Computed values

Compound; Space group; Case; lab value; Functional; Remark; Result
NiTa2O6; P4_2/mnm, #136; ferromagnetic; NiTa2O6 (P42/mnm): ordered moment 1.6 μB (for Ni, 1.5 K, neutron powder diffraction); DFT-LDA; -; highest spin moment of any atom 1.483 μ_B
hexagonal Gd2O3; P-3m1; -; -; DFT (r2SCAN); -; highest spin moment of any atom 6.751 μ_B
NiPS3; C2/m; +3% biaxial strain in the (001) plane; unstrained NiPS3 (monoclinic layered honeycomb, C2/m): ordered moment 1.05 μB (for Ni, quoted from earlier experiment); vdW-DF-cx; -; highest spin moment of any atom 1.040 μ_B
FePb2TaO6; Fm-3m, #225; -; FePb2TaO6 (alloy, R3m): ordered moment 3.08 μB (for Fe, 10 K, neutron powder diffraction); DFT (PBEsol); -; highest spin moment of any atom 4.001 μ_B
Ag2TlVF7; Imma, #74; -; -; PBE+U; -; highest spin moment of any atom 1.370 μ_B
Sr4V3O10; C2/m, #12; -; -; DFT (r2SCAN); -; highest spin moment of any atom 1.060 μ_B
NaMnAsO4; Pnma; -; -; DFT (r2SCAN); not the ground state; highest spin moment of any atom 4.188 μ_B
BeCo2O3; Imm2, #44; -; -; WC; -; highest spin moment of any atom 2.033 μ_B
rhombohedral BiFeO3; R3c; at 15 GPa; BiFeO3 (R3c) at ambient pressure: ordered moment 3.8 μB (for Fe, approximate); PBEsol+U; -; highest spin moment of any atom 3.986 μ_B
K2NiGeO4; Pc; -; -; DFT (r2SCAN); -; highest spin moment of any atom 1.670 μ_B
Fe5Pd5B2; F-43m; -; -; DFT (PBE); -; highest spin moment of any atom 2.820 μ_B
SrTlMnO3; Cmce, #64; -; -; DFT (r2SCAN); -; highest spin moment of any atom 3.660 μ_B
ZnCr2O4; Fd-3m, #227; +2.4% biaxial (001) strain at constant perpendicular cell length; -; optB86b-vdW+U; not the ground state; highest spin moment of any atom 2.947 μ_B
Ag2FeF5; I4_1/amd, #141; -; -; PBE+U; -; highest spin moment of any atom 4.310 μ_B
Bi2ScFeO6; Cm, #8; -; -; RPBE; -; highest spin moment of any atom 3.630 μ_B
Sr3ZrRuO7; I4mm, #107; -; -; hybrid DFT (HSE06); -; highest spin moment of any atom 1.212 μ_B
Cs2CuCr3F12; R-3m, #166; -; -; DFT (r2SCAN); -; highest spin moment of any atom 2.970 μ_B
CrS; P6_3/mmc, #194; -; CrS (monoclinic, C2/c): ordered moment 3.4 μB (for Cr, neutron diffraction); hybrid DFT (HSE06); not the ground state; highest spin moment of any atom 3.171 μ_B
α-CoSO4; -; -; ordered moment 3.3 μB (CrVO4 type, for Co); DFT (PBE); -; highest spin moment of any atom 2.509 μ_B
CoBr2; P-3m1, #164; ferromagnetic; CoBr2 (P-3m1): ordered moment 2.8 μB (for Co, neutron diffraction); rev-vdW-DF2; -; highest spin moment of any atom 2.422 μ_B
Na2VMn2O7; P-1, #2; -; -; PBE+U; -; highest spin moment of any atom 3.170 μ_B
MgCoSnO4; Pnma, #62; -; -; DFT (r2SCAN); -; highest spin moment of any atom 2.690 μ_B
Li2MgMn3O8; R-3m, #166; -1.2% strain applied along the [0001] axis; unstrained Li2MgMn3O8 (cation-ordered cubic spinel, P4332): ordered moment 3 μB (powder, for Mn, 1.8 K, SQUID magnetisation isotherm up to 7 T); DFT (PBEsol); -; "highest spin moment of any atom 2.766 μ_B; E_strained − E_unstrained 0.879 meV atom⁻¹; uniaxial stress σ (positive in tension) -2.167 GPa"
LiGdOS; P4/nmm; +1% biaxial strain in the (001) plane; -; DFT (PBE); -; "highest spin moment of any atom 6.771 μ_B; E_strained − E_unstrained 1.456 meV atom⁻¹; mean in-plane stress σ∥ (positive = tensile) 1.604 GPa"